DFT results

PBE0 run on CoF8Ru (space group #2) finished: band gap by PBE0 = 3.72 eV
r2SCAN run on AlCrMnOs (space group #216) finished: magnetic moment = 0.00 μB/atom
r2SCAN run on Ba2Fe2O5 (space group R-3m) finished: largest atomic moment = 3.39 μB, magnetisation = 0.00 T, lead of parallel spins over the best other order = -366.2 meV per magnetic atom [observed: BaFeO2.5 (monoclinic vacancy-ordered perovskite, P21/c): ordered moment = 4.2 μB (for Fe, 300 K, neutron powder diffraction)]
r²SCAN+rVV10 run on As2Ge2Te10W5 (space group #156) finished: magnetic moment = 0.00 μB/atom
r2SCAN run on Pt2SiTh (space group #63) finished: magnetic moment = 0.00 μB/atom
r2SCAN run on Lu2PbC (space group P63/mmc) finished: volume = 21.0 Å³/atom
HSE06 run on Cl4I2PdTl2 (space group #139) finished: calculated least direct gap = 1.29 eV
PBE run on Ag2Gd (space group #139) finished: bulk modulus = 68 GPa
PBEsol+DMFT at 600 K with a fixed double counting run on Al2Co4TaTi (space group #166), double counting: fixed, kelvin: 600 finished: magnetic ions' share of the states at the poorer edge of the gap by DMFT, taken as 0 if there is no gap or a wide band sets it = 0.0 %
r2SCAN run on Fe3Ni3O8 (space group #166) finished: largest atomic moment = 3.75 μB, magnetisation = 0.00 T, size of the spin polarisation at Fermi level = 100 %, lead of parallel spins over the best other order = -248 meV per magnetic atom
HSE06 run on ClF3PdRb2 (space group #1) finished: calculated least direct gap = 4.03 eV
PBE run on Mg2In2Te5 (space group P21) finished: formation energy = -0.57 eV/atom
r2SCAN run on Mo2O6Re (space group #136), nonmagnetic calculation finished: volume = 10.8 Å³/atom
r2SCAN run on Au5Pd2Sc3Zn4 (space group #166) finished: formation energy = -0.62 eV/atom
r2SCAN run on CdK2N12 (space group #82) finished: volume = 18.0 Å³/atom
HSE06 run on BiBrCdTe2 (space group #12) finished: calculated band gap = 1.48 eV
r2SCAN run on Cu2InLa (space group #225) finished: magnetic moment = 0.00 μB/atom
HSEsol run on KTP-type potassium germanyl phosphate finished: calculated least direct gap = 5.87 eV, density = 3.77 g/cm³, energy above competing phases = -25 meV/atom
r²SCAN+rVV10 run on NaPd2AlO6 (space group Cm) finished: formation energy = -1.46 eV/atom
r2SCAN run on NiPb2Bi4 (space group I4/mmm) finished: formation energy = 0.06 eV/atom
r²SCAN+U run on iron trichloride (space group #44) finished: magnetic moment = 0.00 μB/atom
r2SCAN run on AuInTb (space group #189) finished: density = 11.39 g/cm³, energy above competing phases = -59 meV/atom, states at Fermi level = 0.38 per eV per atom
r²SCAN+D4 run on H3PS (space group #2) finished: magnetic moment = 0.00 μB/atom
HSE06 run on TlAgCdSe2 (space group Pmc21) finished: calculated least direct gap = 1.48 eV
HSE06 run on AlAs2K2Na (space group #72) finished: calculated band gap = 1.95 eV
r2SCAN run on Na2O4TiZn (space group #5) finished: density = 3.34 g/cm³, energy above competing phases = 29 meV/atom, cohesive energy = 4.84 eV/atom
r²SCAN+rVV10 run on Br2Cu2O8Pb7 (space group #8) finished: volume = 20.2 Å³/atom
r2SCAN run on B2Ta2W (space group #127) finished: density = 15.50 g/cm³, cohesive energy = 7.98 eV/atom, states at Fermi level = 0.19 per eV per atom
r2SCAN run on BRh6Sc2 (space group #225) finished: density = 9.44 g/cm³, energy above competing phases = -76 meV/atom, cohesive energy = 6.02 eV/atom, states at Fermi level = 0.59 per eV per atom
the learned potential PET-OMATPES, at its own relaxed structure and not DFT's run on CoNa2O3 (space group #15) finished: volume in a learned potential, at its own relaxed structure = 10.33 Å³ per atom, formation energy in a learned potential, at its own relaxed structures = -1.311 eV per atom, energy above rivals in a learned potential, at its own relaxed structures = 156 meV per atom
PBEsol+DMFT at 600 K run on Cl3Cs2I2V (space group #65), double counting: following, kelvin: 600 finished: magnetic ions' share of the states at the poorer edge of that gap = 79 %
r2SCAN run on potassium hexafluorotantalate(V) (space group #225) finished: calculated least direct gap = 7.26 eV